Calculated properties

formula  space group  case  method  remark  result  experiment
Ba2MgInAu4Zn4  C2/m  -  DFT (PBEsol)  -  DOS near EF (about ±0.4 eV) 0.434 states/eV per atom  -
In3Sr2Zn  Cm  keeping the Sr2MgIn3 lattice  optB88-vdW  -  DOS near EF (about ±0.2 eV) 0.387 states/eV per atom  -
andalusite (Al2O5Si)  -  -  SevenNet-0 (machine-learned potential)  -  average volume per atom 11.0 Å³ per atom  volume 10.69 Å³/atom (diffraction)
ZrPtZn  P-62m  -  WC  -  DOS near EF (about ±0.2 eV) 0.616 states/eV per atom  -
SrNa6F8  R-3  -  DFT (r2SCAN)  doubtful  hole conductivity effective mass (directional harmonic mean) 2.780 m_e  -
Ba2CaAl2As4  C2/m  -  DFT (r2SCAN)  without LO-TO splitting  ω_max(Γ) 381 cm-1  -
YLaSi2  Amm2  -  DFT (r2SCAN)  -  electron-phonon coupling strength λ 0.379; electron mean free path (EMFP) at room temperature 4.578 nm  -
GdScO3  Pnma  +3% uniaxial strain along [100]  DFT (PBEsol)  -  maximum distance from Sc to its first-shell neighbors 2.134 Å; mean transverse normal strain -0.970 %  -